MACE-MPA-0 (machine-learned potential) run on Li2CdSnSi2 in R3m finished: c44 = 20.14 GPa, Poisson's ratio from the Hill-averaged bulk and shear moduli = 0.288, longitudinal sound speed in the polycrystalline material = 4.337 km/s, v_t (polycrystal) = 2.368 km/s, Θ_D (elastic) = 287.7 K
DFT-PBE run on ordered MoS1.5Se0.5, two-dimensional structure (remark: doubtful) finished: electron affinity χ = 3.9 eV
MACE-MPA-0+D3(BJ) (machine-learned potential) run on orthorhombic Ca2OI2 in No. 65 finished: volume = 26 A^3/atom
DFT-PBE run on trigonal Fe3LaBa2O9 in No. 164, at 10 GPa finished: computed E_gap = 0.0 eV
rev-vdW-DF2 run on hexagonal SnHgSeTe in No. 187 finished: ΔH_f = 0.0 eV atom⁻¹
DFT-PBEsol run on orthorhombic IrRu5MoW in No. 38 finished: volume = 14 A^3/atom
r2SCAN+rVV10 run on trigonal ThLi2N2 in No. 147 finished: volume = 13 A^3/atom; vs lab value: volume = 13.11 Å³/atom (diffraction)
DFT-r2SCAN run on monoclinic Sn3Ag11NiSb in No. 6, -1% biaxial strain in the (100) plane finished: DOS near E_F (about ±0.4 eV) = 0.300 states/eV per atom, strain energy = 1.063 meV atom⁻¹, ⟨σ_∥⟩ (tension positive) = -0.947 GPa
RPBE run on cubic ZrN, +2% biaxial strain in the (001) plane finished: DOS near E_F (about ±0.2 eV) = 0.355 states/eV per atom, mean Fermi velocity ⟨v_F⟩ = 9.526 10⁵ m/s, strain energy = 16.14 meV atom⁻¹, ⟨σ_∥⟩ (tension positive) = 9.995 GPa
PBE+D3(BJ) run on hcp Li finished: DOS near E_F (about ±0.4 eV) = 0.470 states/eV per atom
DFT-PBE run on Mg3Hg2ZnTe6 in P3m1 finished: volume = 34 A^3/atom
DFT-PBEsol run on rhombohedral Cs6OCl4 in No. 167, +1.6% uniaxial strain along [11-20] finished: a-axis length = 13.13 Å, c = 16.47 Å, theoretical density = 3.831 g/cm^3, mean distance to the closest neighbouring atom = 3.054 Å, shortest O–neighbor distance in the first coordination shell = 2.811 Å, maximum first-shell O–neighbour separation r_max = 2.825 Å; vs lab value: unstrained Cs6OCl4 (R-3c): a = 13.247, c = 16.58 Å (diffraction)
DFT-PBEsol run on trigonal SnGeSi in No. 164, -0.75% uniaxial strain along [11-20] finished: volume = 25 A^3/atom
GW (G0W0 from PBE) run on cubic Na3As in No. 225, -1% uniaxial strain along [110] finished: computed smallest direct gap = 0.724 eV
DFT-r2SCAN run on trigonal SiGe2 in No. 156 finished: computed E_gap = 0.6 eV
DFT-r2SCAN run on Cu5CoSn2 in Pmm2, at 5 GPa finished: electronic density of states at the Fermi level N(E_F) = 0.454 states/eV per atom
DFT-PBE run on α-Ti finished: incompressibility = 112 GPa; vs lab value: bulk modulus = 108.4 GPa (α (hcp), 293 K)
DFT-PBE run on AlCu in Pm-3m finished: theoretical density = 5.609 g/cm^3, mean distance to the closest neighbouring atom = 2.592 Å, a-axis length = 2.993 Å, shortest interatomic distance involving Cu = 2.592 Å; vs lab value: AlCu (body-centered orthorhombic): density = 5.13 g/cm³
DFT (LDA) run on ZnSnN2 in R3m finished: volume = 13 A^3/atom
DFT-PBEsol run on ReVS4, two-dimensional structure finished: computed E_gap = 1.3 eV
DFT-PBE run on KAlF4 in I-4m2 finished: c13 = 8.12 GPa, c33 = 25.36 GPa, c44 = 1.60 GPa
DFT-r2SCAN run on tetragonal SnZrBa2O6 in No. 123 finished: ΔH_f = -3.0 eV atom⁻¹
EAM (force field) run on trigonal CuAg2Co3 in No. 156 finished: c44 = 35.40 GPa, Poisson's ratio from the Hill-averaged bulk and shear moduli = 0.364, longitudinal sound speed in the polycrystalline material = 4.574 km/s, v_t (polycrystal) = 2.115 km/s, Θ_D (elastic) = 298.0 K
rSCAN run on CuF2, sheet, +2.4% biaxial strain in its plane finished: computed E_gap = 1.6 eV